Simulation summary

Task: estimate the rev-vdW-DF2 result for LaCu₂Ge₂ [No. 139] (remark: doubtful: it includes the strain energy of another functional's geometry).
Answer: formation energy -0.54 eV/atom

Task: estimate the DFT (LDA) result for anti-CdI2-type tantalum hemicarbide.
Answer: density of states within about 0.2 eV of the Fermi level 0.239 states/eV per atom and mean Fermi velocity 4.304 10⁵ m/s

When GaSe (P-6m2) is measured, the ionisation energy is 5.4 eV (ultraviolet photoemission in ultrahigh vacuum).
Q: What does rev-vdW-DF2 give for a sheet of gamma-gallium selenide (2-layer stack)?
A: The ionization energy is 5.68 eV.

Task: estimate the DFT-PBEsol result for alpha-dicobalt silicide(001) (10.5-Å-thick slab).
Answer: density of states within about 0.2 eV of the Fermi level 1.002 states/eV per atom, spin polarisation near the Fermi level -24.58 % and largest spin moment on one atom 1.109 μB

Task: estimate the r²SCAN+rVV10 result for antifluorite rubidium selenide (remark: doubtful: it includes the strain energy of another functional's geometry).
Answer: formation energy -1.26 eV/atom

Task: estimate the DFT-PBE result for the (111) surface of fluorite-type PtSn2 [Fm-3m] (14.9 Å film).
Answer: density of states within about 0.2 eV of the Fermi level 0.455 states/eV per atom

Task: estimate the DFT-PBE result for CuBi2 [I4/mcm].
Answer: density of states within about 0.2 eV of the Fermi level 0.505 states/eV per atom

Task: estimate the HSEsol result for the (11-20) surface of wurtzite InN [P63mc] (3.6 Å film).
Answer: ionization energy 6.19 eV

Task: estimate the PBE0 result for SnC₃O₈ [No. 5].
Answer: computed widest gap near the Fermi level 5.566 eV and computed gap between filled and empty levels 5.566 eV

In the lab, Cr2Se3 (R-3) shows an ordered moment of 2.6 μB (for Cr, 6.5 K, quoted from the magnetic structure study of Adachi et al.).
Task: estimate the DFT-HSE06 result for rhombohedral chromium(III) selenide.
Answer: largest spin moment on one atom 3.298 μB

Task: estimate the DFT-PBEsol result for ordered Sn₀.₂₅Ge₀.₅Si₀.₂₅O₂ [No. 6].
Answer: formation energy -1.97 eV/atom

Q: What does DFT-r2SCAN give for scandium tantalate(010) [No. 2] (10.2-Å-thick slab)?
A: The ionization energy is 3.79 eV.

Task: estimate the DFT-PBE result for titanium monosilicide(100) [No. 65] (12.7-Å-thick slab) (remark: doubtful: it includes the strain energy of another functional's geometry).
Answer: surface energy 1.43 J/m2

Q: What does MEAM (force field) give for MnFe₂Ni₃(001) [No. 10] (18.2-Å-thick slab)?
A: The surface energy is 1.89 J/m2.

Q: What does PBE+D3(BJ) give for NbSTe [No. 160]?
A: The density of states within about 0.2 eV of the Fermi level is 0.958 states/eV per atom and the mean Fermi velocity is 2.226 10⁵ m/s.

Q: What does DFT-HSE06 give for the (11-20) surface of PbSnSTe [R3m] (6.5 Å film)?
A: The computed band gap is 0.69 eV.